Calculated properties

Na₃Sr₃P₂Sb (space group P6̄2m) / DFT-PBEsol / B0: 37 GPa
BaPdCuGa (space group R3m), -3% biaxial strain in the (0001) plane / DFT-PBEsol / mean atomic volume: 21.8 Å^3/atom
V₆Mo₃ZnRu₂ (space group Immm) / HSE03 / mean atomic volume: 13.7 Å^3/atom
NbRuNiAl (space group P4mm) / WC / near-Fermi-level density of states (DOS, window half-width ≈ 0.2 eV): 0.878 states/eV per atom / average Fermi velocity: 3.251 10⁵ m/s
TiRh₂Al (space group P4/mmm) / HSEsol (remark: doubtful: the cell is unstable against strain in DFT) / elastic constant C11: 234.3 GPa / elastic constant C12: 293.6 GPa / elastic constant C13: 142.8 GPa / elastic constant C33: 414.6 GPa / elastic constant C44: 91.65 GPa
Ag3PoF (space group Pm-3m) / DFT (LDA) / mean atomic volume: 19.1 Å^3/atom
Ag₉Li (space group P4/mmm) / DFT (r2SCAN) / cell length a: 2.877 Å / c-axis lattice parameter: 20.57 Å / ρ: 9.539 g/cc / mean nearest-neighbor separation: 2.855 Å
CuC₂N₃ (space group Cmcm), -1% biaxial strain in the (001) plane / r2SCAN+D3(BJ) (remark: without LO-TO splitting) / ω_max(Γ): 2407 1/cm [measured: unstrained CuC2N3 (Cmcm): highest zone-centre phonon 2294 cm⁻¹ (powder, Raman and infrared spectroscopy)]